PET-MAD-S 1.6 (machine-learned potential) run on HfZrGe2O8 (I-4), -1% uniaxial strain along [110] finished: strain energy Es = 0.924 meV per atom, uniaxial stress (tension positive) = -2.923 GPa
revTPSS run on In5AlN6 (R3), -3.6% biaxial strain in the (0001) plane finished: calculated energy gap = 0.00 eV
GW (G0W0 from PBE) run on cubic perovskite SrTiO₃, at 5 GPa finished: calculated minimum direct band gap = 3.733 eV [expt.: SrTiO3 (Pm-3m) at ambient pressure: smallest direct gap 3.85 eV (spectroscopic ellipsometry at room temperature)]
DFT-r2SCAN run on hexagonal W₆AlSiC₄ (P-6m2), +2% uniaxial strain along [1-100] finished: density of states N(E) averaged over approximately EF ± 0.4 eV = 0.575 states/eV per atom